tetragonal NiSi₃P₄ (#121), under biaxial strain of +1% in the (001) plane | PET-MAD-S 1.6+D3(BJ) (machine-learned potential) | volume 17.1 Å^3/atom [experimental value: unstrained NiSi3P4 (I-42m): volume 17.22 Å³/atom (diffraction)]